Calculated properties

Task: estimate the HSE06 hybrid DFT result for beta-HfNBr.
Answer: computed minimum vertical gap between the valence and conduction bands 3.48 eV

Q: What does r2SCAN+rVV10 give for a neutral missing Se atom (V(Se)) in monoclinic Tl₂PbHfSe₄ [No. 15] (Se-rich limit)?
A: The defect formation enthalpy ΔHf is 3.06 eV.

Q: What does r2SCAN+U give for tetragonal FeAl₂O₄ [No. 141]?
A: The maximum atomic magnetic moment μ_max is 3.31 μB, the magnetization is 0.00 T and the ferromagnetic stabilization energy relative to the lowest competing magnetic order is -15 meV per magnetic atom.

Task: estimate the r2SCAN meta-GGA result for tetragonal Ti₂TaSi₂ [No. 127].
Answer: magnetic moment per atom 0.00 μ_B/atom

Task: estimate the an optimally tuned hybrid with spin-orbit coupling result for ZnInAsTe [R3m].
Answer: computed energy band gap 0.88 eV

Task: estimate the RPBE result for Ag8Zn2Ga [C2/m].
Answer: RPBE-calculated oxygen adsorption energy ΔE_O* 0.65 eV

Q: What does a search for surface states (r2SCAN) give for trigonal Sn₂Sb₂Te₅ [No. 164]?
A: The computed extent of unoccupied surface states into the band gap is 0.00 eV, the computed band gap narrowing due to occupied surface states is 0.00 eV and the computed energy range of the band gap covered by surface states is 0.00 eV.

Task: estimate the r2SCAN+rVV10, with faces that a learned potential relaxed and DFT didn't result for KNa2ErI6 [C2].
Answer: E_form of a 5 nm particle from MLFF-relaxed slabs not re-relaxed in DFT -1.483 eV per atom

Q: What does r2SCAN, against HSE06's band edges give for Ti on Nb's site in LiNb3O8 [P21/c]?
A: The EC − ED is 3.36 eV, the energy of the defect's acceptor level (E_VBM = 0) is 1.28 eV, the deepest defect transition level, from the nearer of the VBM and CBM is 1.28 eV, the defect PL peak position is 2.14 eV and the classical energy barrier to non-radiative capture at the defect is 0.79 eV.

Task: estimate the evGW0 from r2SCAN result for sinoite (Si₂ON₂).
Answer: minimum direct band gap (evGW0) 7.97 eV

Q: What does r2SCAN meta-GGA give for the (103) surface of Ta5W3 [P4/mmm]?
A: The E_surf is 3.07 J/m2.

Q: What does r2SCAN+rVV10 give for monoclinic CuCrP₂S₆ [No. 5]?
A: The atomic volume is 19.1 Å^3/atom.
As measured, CuCrP2S6 (Pc) has a volume of 19.53 Å³/atom (diffraction).

Task: estimate the HSE06 hybrid DFT result for AlTi2O5 [Cmcm].
Answer: computed minimum vertical gap between the valence and conduction bands 0.52 eV

Task: estimate the r2SCAN meta-GGA result for tetragonal Ca₂SnN₂ [No. 135].
Answer: atomic volume 17.1 Å^3/atom

Task: estimate the r2SCAN+rVV10 result for the (110) orthorhombic Ca₁₁Cu₄In₉ surface [No. 65].
Answer: E_surf 0.86 J/m2

Q: What does r2SCAN meta-GGA give for YTi4N5 [I4/m]?
A: The elongation ratio of the Wulff shape is 1, the flatness of the Wulff construction is 1.13, the surface area fraction of the dominant form on the equilibrium crystal shape is 64 %, the mean surface energy of the equilibrium morphology is 1.152 J/m2, the formation energy E_f of 5 nm NPs is -1.686 eV per atom and the Wadell sphericity of the Wulff polyhedron is 0.80.

Task: estimate the r2SCAN meta-GGA result for NaH2As3O9 [P-1].
Answer: r2SCAN electronic dielectric constant 2.90

Task: estimate the r2SCAN+rVV10 result for tetragonal Cu₃TaTe₄ [No. 121].
Answer: atomic volume 26.6 Å^3/atom

Q: What does r2SCAN meta-GGA give for Sc5SeS4 [R-3m]?
A: The theoretical density is 3.94 g cm⁻³, the energy above the lowest-energy combination of other phases is 33 meV/atom, the E_coh is 5.50 eV per atom and the total DOS at the Fermi energy is 0.59 per eV per atom.

Task: estimate the r2SCAN meta-GGA result for the (011̄3) trigonal Hf₂CoCuSn₂ surface [No. 156] (spin polarisation off).
Answer: E_surf 1.76 J/m2

Q: What does DFT (PBEsol) give for hexagonal Mn₃Ir [No. 194] (compare: elements)?
A: The volume calculated with the PBEsol functional is 11.27 Å^3/atom, the E_f (PBEsol) is -0.148 eV per atom and the highest PBEsol on-site magnetic moment is 0.00 μB.

Task: estimate the the study of doping limits (r2SCAN, against HSE06's band edges) result for monoclinic Cu₂Al₂TeS₃ [No. 5].
Answer: n-type Fermi-level limit below EC 1.03 eV and p-type doping limit relative to the valence band maximum 0.19 eV

Q: What does r2SCAN meta-GGA give for wurtsalt ZnZrN₂ [No. 156]?
A: The r2SCAN electronic dielectric constant is 7.94.

Task: estimate the r2SCAN meta-GGA result for Rb3Sn4 [Immm].
Answer: atomic volume 42.9 Å^3/atom

Q: What does r2SCAN meta-GGA give for tetragonal Nb₅₄O [No. 123] (spin polarisation off)?
A: The ΔEf is -0.08 eV per atom.

Q: What does HSE06 hybrid DFT give for monoclinic ZrSi₂O₆ [No. 15]?
A: The atomic volume is 12.9 Å^3/atom.

Task: estimate the r2SCAN+U+rVV10 result for the (2-1-12) surface of CuMn2O6 [P-31m].
Answer: E_surf 1.09 J/m2

Task: estimate the DFT (PBEsol) result for cubic garnet Li₃Nd₃Te₂O₁₂ (element: Li) (remark: may include the filling of a band).
Answer: E_bind (least tightly bound Li atom) 5.47 eV and extraction voltage of the most weakly bound Li atom 5.47 V

Task: estimate the r2SCAN meta-GGA result for orthorhombic RbMgAuS₂ [No. 67].
Answer: theoretical density 4.77 g cm⁻³, energy above the lowest-energy combination of other phases 12 meV/atom and E_coh 3.55 eV per atom

Task: estimate the r2SCAN+U+rVV10 result for rhombohedral Cr₂Ta₂O₁₁ [No. 166].
Answer: bulk modulus K 49 GPa

Q: What does DFT (PBEsol) give for rhombohedral Hf₄BN₂ [No. 166]?
A: The shear modulus is 119 GPa and the Young's modulus of elasticity is 298 GPa.

Q: What does r2SCAN meta-GGA give for NbGe [P213]?
A: The average vacancy-set energy is 2.62 eV.